DFT results

Crystal  Space group  System  Theory  Remark  Result  experiment
trigonal Na2MnTeO6  #163  -  r2SCAN+U  -  largest atom-resolved magnetic moment 2.62 μB; magnetisation μ_0M 0.00 T; energy change from FM to the most stable non-FM ordering -1 meV per magnetic atom  -
rhombohedral Na2TeI6  #148  -  HSE06  -  computed E_g 2.48 eV  -
monoclinic Li9Sn2Si  #6  -  the RPA on formation and cohesion (on PBEsol's orbitals)  from white Sn  formation energy in the random phase approximation -0.37 eV/atom  -
Si2H6Te  P-1  species: H2 SiH4, start: crystal  r2SCAN+D4  the crystal is unstable  reaction energy for SiH4 evolution 0.15 eV per molecule  -
trigonal Mg2Mn2Ta2O9  #165  -  r2SCAN+U  -  average voltage for full Mg extraction 3.20 V  -
hexagonal TiMo2N3  #194  -  PBE  -  theoretical density 7.83 g/cc; decomposition energy (negative if stable) 143 meV per atom; cohesive energy 6.32 eV/atom; electronic density of states at the Fermi level N(E_F) 0.48 per eV per atom  -
rhombohedral LiLuO2  #166  -  r2SCAN+rVV10  -  net magnetization 0.00 Bohr magnetons per atom  -
α-B2O3  P3121  -  G0W0@r2SCAN, before the exciton  -  computed G₀W₀ quasiparticle gap (excitonic effects neglected) 10.29 eV  -
orthorhombic IrIn2  #70  -  PBE  -  G 33.8 GPa; Young modulus 92 GPa  -
tetragonal CaYH5  #123  -  r2SCANh  -  formation energy -0.65 eV/atom  -
CaV2O6  C2/m  -  r2SCAN+rVV10  -  G 28 GPa; Young modulus 66 GPa  -
rhombohedral Fe5Nb2O12  #146  -  r2SCAN+rVV10  -  cell volume per atom 10.9 Å³ per atom  -
orthorhombic Ag2O3  #43  -  r2SCAN+rVV10  -  G 39.9 GPa; Young modulus 106 GPa  -
triclinic Lu2Cu(SO4)2(TeO3)2  #2  -  r²SCAN  -  cell volume per atom 14.1 Å³ per atom  volume 13.99 Å³/atom (298 K, diffraction)
GaPO4  P-1  -  PBE  -  theoretical density 3.52 g/cc; decomposition energy (negative if stable) 37 meV per atom; cohesive energy 5.17 eV/atom  GaPO4 (trigonal, P3121): density 3.567 g/cm³
orthorhombic Pb2ZnF6  #41  -  r2SCAN+rVV10  -  cell volume per atom 13.8 Å³ per atom  -
monoclinic MnO(OH)2  #8  -  r2SCAN+U+rVV10  -  largest atom-resolved magnetic moment 2.55 μB; magnetisation μ_0M 0.00 T; energy change from FM to the most stable non-FM ordering -2 meV per magnetic atom  -
orthorhombic W2OsB  #62  -  PBE  -  formation energy -0.12 eV/atom  -
tetragonal RbTlIn2S4  #124  -  r²SCAN  -  computed E_g 2.41 eV  -
hexagonal Pt2SBr2  #180  -  PBE  -  cell volume per atom 27.8 Å³ per atom  -
orthorhombic Li5Mg2Bi3  #44  -  HSE06  -  computed minimum direct band gap 1.04 eV; theoretical density 5.15 g/cc  -
cubic Rb2FeAuF6  #225  -  r2SCAN+U  -  cell volume per atom 16.7 Å³ per atom  -
Ru2TlGe2  I4/mmm  -  r²SCAN  -  cell volume per atom 17.9 Å³ per atom  -
Na5Fe3O8  C2/m  -  r2SCAN+U  the magnetic order is undecided  largest atom-resolved magnetic moment 3.97 μB; magnetisation μ_0M 0.00 T; energy change from FM to the most stable non-FM ordering -15 meV per magnetic atom  -